Simulation summary

| formula | space group | system | functional | result | measured |
|---|---|---|---|---|---|
| germanium tetrafluoride | I4/mmm | at 2 GPa | r2SCAN+D3(BJ) | m_e* 0.64 mₑ | - |
| ordered CdSnSTe0.5Se0.5 | Pmm2 | at the lattice parameters of Pb2Sn2S2TeSe | HSE06 hybrid DFT | calculated electronic band gap 0.00 eV | - |
| body-centered cubic tungsten | - | - | DFT (PBE) | V/N 16.1 Å³ per atom | volume 15.85 Å³/atom (diffraction) |
| L12 Ir3Ta | - | - | r2SCAN meta-GGA | formation enthalpy -0.75 eV per atom | - |
| NiZr2 | I4/mcm | - | DFT (PBEsol) | V/N 17.7 Å³ per atom | volume 18.32 Å³/atom (diffraction) |
| SnHgSTe | P4/mmm | - | PET-OMat-S (machine-learned potential) | bulk modulus 45 GPa | - |
| Sn2Nb | Fddd | +0.5% uniaxial deformation along [010] | DFT-LDA | first-shell Nb bond distance (max.) 2.919 Å; strain averaged over the two transverse directions -0.155 % | - |
| Si5C3 | P-43m | -1.5% isotropic strain within the (001) plane | DFT (PBE) | minimum optical phonon frequency ω_min at the Γ point (imaginary modes negative) 242.8 cm-1 | - |
| HfSiC2 | P6_3mc | -3% uniaxial deformation along [11-20] | DFT (PBEsol) | length of lattice vector a 3.331 Å; unit-cell parameter c 10.84 Å; density ρ 7.486 g cm⁻³; average nearest-neighbor distance ⟨d_NN⟩ 1.936 Å; shortest bond length from Si to its first coordination sphere 1.857 Å; first-shell Si bond distance (max.) 2.006 Å | - |
| Ti5HfC3N3 | Pm | - | DFT (PBE) | electronic density of states near the Fermi level (within about 0.4 eV) 0.320 states/eV per atom | - |
| ditungsten carbide | P-31m | -2.25% (0001) biaxial strain, out-of-plane dimension fixed | DFT (PBEsol) | calculated electronic band gap 0.00 eV | unstrained W2C (hexagonal): band gap 0 eV (a metal, no gap) |
| FeSi-type RuSi | P213 | +1.5% biaxial strain in the (110) plane, other dimensions held | DFT (PBE) | average nearest-neighbor distance ⟨d_NN⟩ 2.403 Å; shortest bond length from Ru to its first coordination sphere 2.395 Å; first-shell Ru bond distance (max.) 2.941 Å | - |